First-principles data

Q: What does PBEsol give for neutral gallium on the lanthanum site in tetragonal GaPd<sub>2</sub>LaMg [I-4m2, #119] (pure-element reservoirs, 25-atom supercell)?
A: The ΔE<sub>f</sub> is 1.8 eV.

Task: estimate the PBEsol result for the (010) surface of K2AgVS4 [Fddd] (6.4 Å film).
Answer: VBM depth below vacuum 4.7 eV

Task: estimate the HSE06 result for the (100) surface of monoclinic Cd<sub>2</sub>Cu<sub>2</sub>Ba<sub>2</sub>S<sub>5</sub> [C2/m, #12] (film 6.6 angstroms in thickness).
Answer: calculated band-gap energy 2.1 eV
In the lab, bulk Cd2Cu2Ba2S5 (C2/m) shows a band gap of 2.21 eV (UV-vis diffuse reflectance).

Q: What does HSE06 give for monoclinic Cr<sub>2</sub>CaO<sub>6</sub> [C2/m, #12]?
A: The calculated band-gap energy is 2.3 eV.

Task: estimate the SevenNet-l3i5 (machine-learned potential) result for tetragonal Al<sub>4</sub>Cr [I4/m, #87] (remark: doubtful: it relaxed to a cell whose proportions differ from the given one's by over 8%).
Answer: E<sub>form</sub> -0.2 eV/atom
Experiment gives Al4Cr (phase not stated) a formation enthalpy of -16.4 kcal/mol (298 K).

Task: estimate the r2SCAN+SOC result for the (101) surface of Ca2Rh [I4/mcm] (4.6 Å film).
Answer: work function 2.9 eV

Task: estimate the HSE06 result for EuCo2Si2 [I4/mmm].
Answer: calculated band-gap energy 0.0 eV
When EuCo2Si2 (I4/mmm) is measured, the band gap is 0 eV (a metal, no gap).

Q: What does PBEsol give for neutral cobalt on the zinc site in rhombohedral Ga<sub>2</sub>ZnCoSc<sub>4</sub> [R-3m, #166] (pure-element reservoirs, 32-atom supercell)?
A: The ΔE<sub>f</sub> is 0.4 eV.